DFT results

1. LuCsO₂ (R-3m): HSE06 calculated min. direct gap 4.10 eV
2. BaLiSb (Pnma): r²SCAN mean atomic volume 31 Å³/atom; vs experiment: BaLiSb (P63/mmc): volume = 31.22 Å³/atom (293 K, diffraction)
3. VEuN₂ (R-3m): PBE K0 192 GPa
4. FeMnYO₄ (P2/m): r2SCAN+U mean atomic volume 13 Å³/atom
5. CoMnSi₂ (P2₁): r²SCAN D_calc 6.35 g/cm³, energy above the convex hull of competing phases 51 meV/atom, atomization energy per atom 4.69 eV atom⁻¹, DOS(EF) 0.30 per eV per atom
6. IrSn₂KS₆ (P-31m): HSE06 calculated bandgap 2.8 eV
7. CaSiF₆ (R-3): r2SCAN0 calculated min. direct gap 11.55 eV, D_calc 2.82 g/cm³, energy above the convex hull of competing phases -79 meV/atom; vs experiment: CaSiF6 (phase not stated): density = 2.66 g/cm³ (291 K)
8. PbF₂ (P-62m): r²SCAN magnetization M 0.0 Bohr magnetons per atom
9. V₂LiO₄ spinel: r²SCAN ΔHf -2.6 eV atom⁻¹
10. Al₂ZnCu₂ (P-3m1): r²SCAN K0 118 GPa
11. (2 2 1) PdY surface (Pm-3m): r²SCAN E_surf 1.2 J m⁻²
12. TlZn₄As₃ (Amm2): HSE06 calculated bandgap 0.4 eV
13. Al₃Fe₄W (I4/mmm): r²SCAN mean atomic volume 12 Å³/atom
14. Pb₃RhRb (P6₃/mmc): the learned potential PET-MAD, at its own relaxed structure and not DFT's relaxed volume (MLIP only) 30.24 Å³/atom, energy of formation from structural optimisation using only a machine-learning force field -0.174 eV atom⁻¹, energy above the convex hull after relaxation with a machine-learned potential alone 70 meV/atom
15. ZrAs (Fm-3m): PBE magnetization M 0.0 Bohr magnetons per atom
16. Sr2SiSe4 (P21/c): HSEsol magnetization M 0.0 Bohr magnetons per atom